the RPA on formation and cohesion (on r²SCAN's orbitals) run on BiEr (Fm3̄m, cubic) finished: RPA formation energy = -1.03 eV/atom; vs observed: formation enthalpy -180 kJ/mol (give or take 0.052, at 300 K, by direct isoperibolic calorimetry)
the RPA on formation and cohesion (on r²SCAN's orbitals) run on NbGe₂ (P6₂22, hexagonal) finished: RPA formation energy = -0.36 eV/atom, cohesive energy E_coh from ACFDT-RPA = 5.26 eV/atom; vs observed: formation enthalpy -20.8 kcal/mol, or -0.301 eV/atom (298 K)
the RPA on formation and cohesion (on r²SCAN's orbitals) run on Ta5Rh (C2/m) finished: RPA formation energy = -0.22 eV/atom, cohesive energy E_coh from ACFDT-RPA = 7.89 eV/atom
the RPA on formation and cohesion (on r²SCAN's orbitals) run on Cu₃PdLi₃ (P6₃/m, hexagonal) finished: RPA formation energy = -0.14 eV/atom, cohesive energy E_coh from ACFDT-RPA = 2.66 eV/atom
the RPA on formation and cohesion (on r²SCAN's orbitals) run on Ti6AlSn (P-6m2) (remark: from hcp Ti and white Sn) finished: RPA formation energy = -0.32 eV/atom
the RPA on formation and cohesion (on r²SCAN's orbitals) run on YNiAl2 (Cmcm) finished: RPA formation energy = -0.67 eV/atom, cohesive energy E_coh from ACFDT-RPA = 4.42 eV/atom
the RPA on formation and cohesion (on r²SCAN's orbitals) run on β-FeSi₂ finished: RPA formation energy = -0.31 eV/atom, cohesive energy E_coh from ACFDT-RPA = 4.69 eV/atom; vs observed: formation enthalpy -19.4 kcal/mol (β-lebeauite, 298 K)
the RPA on formation and cohesion (on r²SCAN's orbitals) run on Cd₅Ag₄Ba₂ (Fmmm, orthorhombic) finished: RPA formation energy = -0.21 eV/atom, cohesive energy E_coh from ACFDT-RPA = 1.99 eV/atom
the RPA on formation and cohesion (on r²SCAN's orbitals) run on Sc₃Te₂S₂ (R3̄m, rhombohedral) finished: RPA formation energy = -1.67 eV/atom, cohesive energy E_coh from ACFDT-RPA = 4.77 eV/atom
the RPA on formation and cohesion (on r²SCAN's orbitals) run on AuHg (Pm-3m) finished: RPA formation energy = 0.06 eV/atom, cohesive energy E_coh from ACFDT-RPA = 1.78 eV/atom
the RPA on formation and cohesion (on r²SCAN's orbitals) run on BiLaSe (P4/nmm, tetragonal) finished: RPA formation energy = -1.56 eV/atom
the RPA on formation and cohesion (on r²SCAN's orbitals) run on V4Mo3Al (Im-3m) finished: RPA formation energy = -0.16 eV/atom
the RPA on formation and cohesion (on r²SCAN's orbitals) run on TiScGe₄ (Amm2, orthorhombic) (remark: from hcp Ti) finished: RPA formation energy = -0.46 eV/atom
the RPA on formation and cohesion (on r²SCAN's orbitals) run on Nb₂Hf₂C₃ (C2/m, monoclinic) finished: RPA formation energy = -0.83 eV/atom, cohesive energy E_coh from ACFDT-RPA = 7.68 eV/atom
the RPA on formation and cohesion (on r²SCAN's orbitals) run on Sn₃Sc₅ (P6₃/mcm, hexagonal) (remark: from white Sn) finished: RPA formation energy = -0.77 eV/atom
the RPA on formation and cohesion (on r²SCAN's orbitals) run on Sc₆TeSe₅ (P6̄m2, hexagonal) finished: RPA formation energy = -1.68 eV/atom, cohesive energy E_coh from ACFDT-RPA = 4.82 eV/atom